[GGA-PBEsol] Hf2Si in I4/mcm, no. 140, +2% uniaxial strain along [110], other dimensions held: min. optical phonon freq. at Γ (imag. as negative) = 103.4 cm⁻¹
[r²SCAN] Be3CdTe4 in P-43m, no. 215: min. optical phonon freq. at Γ (imag. as negative) = 65.95 cm⁻¹
[PBEsol+D3] Sn4Ge2Si3C3 in Cm, no. 8 (remark: doubtful: it includes the strain energy of another functional's geometry): energy of mixing ΔE_mix (reference states: Ge2SiC and Sn2SiC, both in space group P3m1) = 6.971 meV atom⁻¹
[HSE] TiAu2Zn in P4/mmm (remark: doubtful: it includes the strain energy of another functional's geometry): formation energy = -0.30 eV atom⁻¹
[r²SCAN] GdNi4In in F-43m, no. 216 (remark: without LO-TO splitting): highest Γ-point phonon frequency = 286 cm⁻¹
[HISS] InSnSb2 in R-3m, no. 166: cell volume per atom = 27.9 Å³ per atom
[PET-OMat-S (machine-learned potential)] HfMnGa in I4mm, no. 107: cell volume per atom = 15.5 Å³ per atom
[PET-MAD-S 1.6 (machine-learned potential)] pyrite-type SnO2 in Pa-3, no. 205 (remark: without LO-TO splitting): highest Γ-point phonon frequency = 661 cm⁻¹; vs measured: SnO2 (rutile, P42/mnm): highest zone-centre phonon 782 cm⁻¹ (single crystal, B2g, Raman active)
[PET-OMat-S (machine-learned potential)] Ca2GaSn in P4/mmm: C44 = 31.22 GPa, ν (Hill average) = 0.272, polycrystalline P-wave velocity = 3.860 km s⁻¹, polycrystalline shear wave velocity = 2.161 km s⁻¹, Debye temperature derived from elastic moduli = 238.9 K
[r²SCAN] CsPbSb in R3m, no. 160: effective mass of electrons = 0.75 m_0
[r²SCAN] MoAlB4 in Immm, no. 71: intrinsic resistivity at 300 K = 26.0 micro-ohm cm
[WC] Rb2VF4 in I4/mmm, no. 139: largest local spin magnetic moment μ_spin = 2.670 μB
[r2SCAN+D4] Ag2CuSbSe4 in I-42m: computed energy gap = 0.00 eV
[optB88-vdW] Y2ScAl6 in P6/mmm, no. 191, on the lattice of Y2ScGa6 (remark: doubtful): DOS near EF (about ±0.2 eV) = 0.574 states/eV per atom
[r²SCAN] MgZn3Hg2O6 in Pm, no. 6 (remark: doubtful): directional harmonic mean hole mass ⟨1/mh*⟩⁻¹ = 1.138 m_0
[SCAN+rVV10] CdGeSe2 in P4/mmm: formation energy = -0.38 eV atom⁻¹
[LDA+U] Cd6TiO8 in Fm-3m (remark: doubtful: the gap is so narrow that the bands may be inverted): effective mass of electrons = 0.21 m_0
[r2SCAN+rVV10] Fe6BGe2 in P-62m, no. 189: cell volume per atom = 11.3 Å³ per atom
[GGA-PBEsol] Sr3ZnN2O in P4/mmm: C13 = 41.95 GPa, C33 = 193.4 GPa, C44 = 30.15 GPa, ν (Hill average) = 0.265, polycrystalline P-wave velocity = 5.292 km s⁻¹, polycrystalline shear wave velocity = 2.992 km s⁻¹
[r²SCAN] γ-Ba4Ta2O9 in P63/m, no. 176: lattice parameter along the a axis = 6.095 Å, unit-cell parameter c = 16.53 Å, mass density = 6.590 g/cm^3, average distance from each atom to its closest neighbor = 2.153 Å; vs measured: a = 6.189, c = 16.128 Å (diffraction)
[r²SCAN] Hf2PbC MAX phase, +0.75% biaxial strain in the (0001) plane: min. optical phonon freq. at Γ (imag. as negative) = 45.11 cm⁻¹
[PBEsol+DMFT] V2Al5Zn in Cmmm, no. 65: long-time d-shell moment in the paramagnet (maximum over sites) = 0.389 μB, largest unscreened (instantaneous) d-shell local moment = 1.932 μB, quasiparticle mass enhancement factor m*/mb = 1.379
[PET-OMat-S (machine-learned potential)] ZrAuCd2 in P4/mmm, no. 123, on the lattice of ZrAuIn2: min. optical phonon freq. at Γ (imag. as negative) = 23.66 cm⁻¹
[LAK] YZrPSe in R3m, no. 160: DOS near EF (about ±0.2 eV) = 0.269 states/eV per atom, average vF = 3.028 10⁵ m/s
[HISS] CuNiP in P4/nmm: DOS near EF (about ±0.2 eV) = 0.406 states/eV per atom
[r²SCAN] Hf2PdAg in Fm-3m, no. 225: cell volume per atom = 18.7 Å³ per atom
[AM05] Mn4Pt3Ni in P4/mmm, no. 123: total magnetic moment per atom = 2.20 Bohr magnetons per atom
[MS2] SrBe2P2 in P-3m1: formation energy = -0.78 eV atom⁻¹
[HSE06+D3(BJ)] Sc2Si4O11 in P-1, on the lattice of Al2Si4O11: computed minimum direct energy gap = 6.087 eV
[OFR2] Co2HfSi2 in I4/mmm, no. 139: formation energy = -0.75 eV atom⁻¹
[r2SCAN+rVV10] CuC2N2S2 in C2/m: formation energy = 0.19 eV atom⁻¹
[r²SCAN] zinc-blende BeTe, +6.75% shear strain between [110] and [001]: total energy per atom referenced to zero strain = 16.84 meV atom⁻¹, tangential stress = 3.530 GPa